Simulation summary

orthorhombic Cd2 Hg1 Se1 Te2 (#44); DFT-PBEsol (remark: doubtful: two programs disagree under PBEsol); mean lattice thermal conductivity at 300 K 1.533 W/(m K); mean lattice thermal conductivity at 300 K with a single isotope of each element 1.540 W/(m K)
cubic Al1 B3 N4 (#215), +1.5% [111] uniaxial strain; PET-OMAD-S (machine-learned potential); mean lattice thermal conductivity at 300 K 122.9 W/(m K); lattice thermal conductivity across the c axis at 300 K 126.6 W/(m K); lattice thermal conductivity along the c axis at 300 K 115.4 W/(m K); mean lattice thermal conductivity at 300 K with a single isotope of each element 129.5 W/(m K)
wurtzite ZnTe (#186), -1.5% [11$\bar{2}$0] uniaxial strain; DFT-r2SCAN (remark: doubtful: the differences between the cells may be largely numerical noise or rounding); mean lattice thermal conductivity at 300 K 17.08 W/(m K); lattice thermal conductivity across the c axis at 300 K 17.43 W/(m K); lattice thermal conductivity along the c axis at 300 K 16.37 W/(m K); mean lattice thermal conductivity at 300 K with a single isotope of each element 17.72 W/(m K) [measured: unstrained ZnTe (F-43m): thermal conductivity = 13.21 W/(m K) (295 K, photopyroelectric diffusivity and effusivity), thermal conductivity = 18 W/(m K) (300 K), thermal conductivity = 0.18 W/(cm K) (300 K, lattice part)]
wurtzite MgTe, +4.5% [11$\bar{2}$0]/[0001] shear strain; PET-OMat-S (machine-learned potential); mean lattice thermal conductivity at 300 K 11.11 W/(m K); lattice thermal conductivity across the c axis at 300 K 10.71 W/(m K); lattice thermal conductivity along the c axis at 300 K 11.92 W/(m K); mean lattice thermal conductivity at 300 K with a single isotope of each element 11.55 W/(m K)
GeO2 (Pna21); DFT-PBEsol (remark: doubtful); mean lattice thermal conductivity at 300 K 6.015 W/(m K); mean lattice thermal conductivity at 300 K with a single isotope of each element 6.061 W/(m K) [measured: GeO2 (P42/mnm): thermal conductivity = 52.9 W/(m K) (film, 1100 nm, along c, 300 K, time-domain thermoreflectance)]
wolframite-type MgMoO$_{4}$ (#13); DFT-PBEsol (remark: doubtful: two programs disagree under PBEsol); mean lattice thermal conductivity at 300 K 6.286 W/(m K); mean lattice thermal conductivity at 300 K with a single isotope of each element 6.383 W/(m K)
orthorhombic As3 Ga4 Sb1 (#38); PET-MAD-S 1.6 (machine-learned potential); mean lattice thermal conductivity at 300 K 24.61 W/(m K); mean lattice thermal conductivity at 300 K with a single isotope of each element 25.10 W/(m K)
rhombohedral Na1 S1 Se1 Y1 (#160); DFT-r2SCAN; mean lattice thermal conductivity at 300 K 3.747 W/(m K); lattice thermal conductivity across the c axis at 300 K 4.902 W/(m K); lattice thermal conductivity along the c axis at 300 K 1.438 W/(m K); mean lattice thermal conductivity at 300 K with a single isotope of each element 3.797 W/(m K)
rhombohedral Cd3 Hg2 S3 Se2 (#160); DFT-PBEsol (remark: doubtful); mean lattice thermal conductivity at 300 K 1.584 W/(m K); lattice thermal conductivity along the c axis at 300 K 0.850 W/(m K); mean lattice thermal conductivity at 300 K with a single isotope of each element 1.605 W/(m K)
hexagonal Al2 Ga1 N3 (#186), under an applied pressure of 16 GPa; PET-OMat-S (machine-learned potential); mean lattice thermal conductivity at 300 K 176.1 W/(m K); lattice thermal conductivity across the c axis at 300 K 208.2 W/(m K); lattice thermal conductivity along the c axis at 300 K 111.9 W/(m K); mean lattice thermal conductivity at 300 K with a single isotope of each element 187.9 W/(m K)
tetragonal Al3 As4 In1 (#121); PET-OMat-S+D3(BJ) (machine-learned potential); mean lattice thermal conductivity at 300 K 21.29 W/(m K); lattice thermal conductivity across the c axis at 300 K 23.04 W/(m K); lattice thermal conductivity along the c axis at 300 K 17.78 W/(m K); mean lattice thermal conductivity at 300 K with a single isotope of each element 21.33 W/(m K)
orthorhombic As2 Ga3 Sb1 (#36); PET-OMAD-S (machine-learned potential); mean lattice thermal conductivity at 300 K 14.74 W/(m K); mean lattice thermal conductivity at 300 K with a single isotope of each element 14.94 W/(m K)
trigonal Al1 B2 N3 (#156), under an applied pressure of 5 GPa; PET-OMat-S (machine-learned potential); mean lattice thermal conductivity at 300 K 114.3 W/(m K); lattice thermal conductivity across the c axis at 300 K 129.8 W/(m K); lattice thermal conductivity along the c axis at 300 K 83.40 W/(m K); mean lattice thermal conductivity at 300 K with a single isotope of each element 122.5 W/(m K)
cubic Al6 B1 Ga1 N8 (#216), under an applied pressure of 1.5 GPa; PET-MAD-S 1.6 (machine-learned potential); mean lattice thermal conductivity at 300 K 43.12 W/(m K); mean lattice thermal conductivity at 300 K with a single isotope of each element 44.25 W/(m K)
Mg3ZnO4 (Cmmm), +2% biaxial strain in the (001) plane; PET-MAD-S 1.6 (machine-learned potential); mean lattice thermal conductivity at 300 K 12.07 W/(m K); mean lattice thermal conductivity at 300 K with a single isotope of each element 12.41 W/(m K)
trigonal Hg3 S1 Se1 Te1 (#156); DFT-PBEsol (remark: doubtful; metallic, and in good metals electrons carry most of the heat; the lattice part leaves out scattering by electrons, so may be too high); mean lattice thermal conductivity at 300 K 0.693 W/(m K); lattice thermal conductivity across the c axis at 300 K 0.684 W/(m K); lattice thermal conductivity along the c axis at 300 K 0.711 W/(m K); mean lattice thermal conductivity at 300 K with a single isotope of each element 0.694 W/(m K)
Se1 Zn1; DFT-PBEsol; mean lattice thermal conductivity at 300 K 19.95 W/(m K); mean lattice thermal conductivity at 300 K with a single isotope of each element 21.00 W/(m K) [measured: thermal conductivity = 18 W/(m K) (300 K, CVD material)]
trigonal Al2 C2 Sr1 (#164), +0.5% biaxial strain parallel to (0001); PET-OMat-S (machine-learned potential); mean lattice thermal conductivity at 300 K 17.18 W/(m K); lattice thermal conductivity across the c axis at 300 K 20.47 W/(m K); lattice thermal conductivity along the c axis at 300 K 10.59 W/(m K); mean lattice thermal conductivity at 300 K with a single isotope of each element 17.37 W/(m K)
MgSc2O4 (R3m); DFT-r2SCAN (remark: doubtful); mean lattice thermal conductivity at 300 K 17.60 W/(m K); lattice thermal conductivity along the c axis at 300 K 15.16 W/(m K); mean lattice thermal conductivity at 300 K with a single isotope of each element 17.70 W/(m K)
wurtzite SiGe (#186); DFT-PBEsol (remark: doubtful: two programs disagree under PBEsol); mean lattice thermal conductivity at 300 K 100.3 W/(m K); lattice thermal conductivity across the c axis at 300 K 104.4 W/(m K); lattice thermal conductivity along the c axis at 300 K 92.23 W/(m K); mean lattice thermal conductivity at 300 K with a single isotope of each element 131.6 W/(m K)
tetragonal Mg1 O2 Zn1 (#115), +2% biaxial strain parallel to (001); DFT-r2SCAN; mean lattice thermal conductivity at 300 K 31.10 W/(m K); lattice thermal conductivity across the c axis at 300 K 35.32 W/(m K); lattice thermal conductivity along the c axis at 300 K 22.65 W/(m K); mean lattice thermal conductivity at 300 K with a single isotope of each element 33.20 W/(m K)
Al1 As1; DFT-PBEsol; mean lattice thermal conductivity at 300 K 72.55 W/(m K); mean lattice thermal conductivity at 300 K with a single isotope of each element 72.55 W/(m K) [measured: thermal conductivity = 0.8 W/(cm K) (300 K)]
perovskite KTaO$_{3}$, initial space group: Pm-3m; PET-OMat-S (machine-learned potential); mean lattice thermal conductivity at 300 K 10.82 W/(m K); mean lattice thermal conductivity at 300 K with a single isotope of each element 10.87 W/(m K) [measured: thermal conductivity = 13.1 W/(m K) (300 K)]
ceria (CeO$_{2}$), +0.8% [110] uniaxial strain; PET-OMat-S (machine-learned potential); mean lattice thermal conductivity at 300 K 11.13 W/(m K); mean lattice thermal conductivity at 300 K with a single isotope of each element 11.14 W/(m K) [measured: unstrained CeO2 (cubic, Fm-3m): thermal conductivity = 12.1 W/(m K)]